Calculated properties

Crystal & Symmetry & Case & Method & Remark & Result & experiment \\
\hline
tetragonal Br$_{5}$Fr$_{2}$NbSe & I4mm, no. 107 & neutral bromine on the niobium site (BrNb), 36-atom supercell, elemental reference states & DFT-r2SCAN & - & defect formation enthalpy ΔH$_{f}$ 7.7 eV & - \\
triclinic Pb$_{3}$SSe$_{2}$ & P$\bar{1}$, no. 2 & arsenic-for-selenium substitution (AsSe) (site 1 of 2), 1 out of 8 & DFT-r2SCAN & - & a 4.289 Å; lattice parameter b 7.436 Å; length of lattice vector c 11.42 Å; average bond length at the dopant site (6 nearest neighbors) 2.973 Å; atomic volume change ΔΩ/Ω$_{0}$ -1.324 % & - \\
AuAg2Sn & I-4m2 & Pt substituting for Ag (site 1 of 2), 1 in 16 & DFT-PBEsol & - & substitution energy E$_{sub}$ -0.4 eV & - \\
monoclinic Al$_{5}$As$_{4}$GaSb$_{2}$ & P2, no. 3 & selenium-for-arsenic substitution (SeAs) (site 3 of 3), x_Se = 6.25% & DFT-PBEsol & - & calculated largest gap near E$_{F}$ 0.682 eV; calculated energy gap between occupied and unoccupied states 0.000 eV & - \\
(010) monoclinic As$_{2}$Cs$_{2}$In$_{2}$O surface & C2/m, no. 12 & 10.8 Å slab & DFT (LDA) & - & calculated smallest direct gap 0.782 eV & - \\
Mn6Co5Ni & Immm & neutral Mn vacancy (next to 7 Co and 1 Ni), 24-atom cell & DFT-PBEsol & - & N(E) within ~0.4 eV of E$_{F}$ 0.987 states/eV per atom; degree of spin polarisation around E$_{F}$ 54.08 %; total magnetization of the cell 43.62 μ_B; largest atomic spin magnetic moment 2.803 μ_B & - \\
tetragonal Au$_{2}$Pd$_{9}$Pt & P4/mmm, no. 123 & neutral gold vacancy defect (VAu), periodic cell with 24 atoms & DFT-HSE06 & - & N(E) within ~0.4 eV of E$_{F}$ 1.048 states/eV per atom & - \\
ullmannite-type BiIrTe & - & neutral tellurium vacancy defect (VTe), 48-atom supercell, elemental reference states & DFT-r2SCAN & - & defect formation enthalpy ΔH$_{f}$ 3.8 eV & - \\
BCsH$_{4}$ & - & film, in (001) orientation,, roughly 14 angstroms thick, using the ordered phase's crystallographic axes, outermost hydrogen atoms replaced by fluorine & DFT-HSE06 & - & ionization potential (IP) 7.4 eV & - \\
Sc2Fe2CSn2 & C2/m & (010) surface, 8.4 Å film & DFT-HSE06 & - & net spin moment 0.7 μB per atom & - \\
rhombohedral Ca$_{3}$CoMnO$_{6}$ & R$\bar{3}$c, no. 167 & - & DFT-r2SCAN & - & a 9.107 Å; length of lattice vector c 10.48 Å & a = 9.131, c = 10.579 Å (powder, X-ray diffraction) \\
rhombohedral CNTiV & R3m, no. 160 & neutral nitrogen vacancy defect ($\mathrm{Va_{N}}$) (next to 3 Ti and 3 V), periodic cell with 32 atoms & DFT-HSE06 & - & N(E) within ~0.4 eV of E$_{F}$ 0.338 states/eV per atom & - \\
(001) monoclinic GeN$_{2}$Sr surface & P2$_{1}$/c, no. 14 & 13.1 Å slab & r2SCAN+SOC & doubtful: it includes the strain energy of another functional's geometry & surface energy σ 1.3 J m-2 & - \\
rhombohedral In$_{2}$MnO$_{6}$Sn & R$\bar{3}$, no. 148 & neutral tin on the indium site (SnIn), 30-atom supercell, elemental reference states & DFT-r2SCAN & not the ground state & defect formation enthalpy ΔH$_{f}$ 1.4 eV & - \\
monoclinic GeO$_{4}$Sr$_{2}$ & P2$_{1}$/c, no. 14 & selenium-for-oxygen substitution (SeO) (site 1 of 4), 1 out of 16 & DFT-HSE06 & - & substitution energy E$_{sub}$ 3.2 eV & - \\
tetragonal AuCu$_{2}$Mg & P4/mmm, no. 123 & neutral gold vacancy defect (VAu), 32-atom supercell, elemental reference states & DFT-r2SCAN & - & defect formation enthalpy ΔH$_{f}$ 1.6 eV & - \\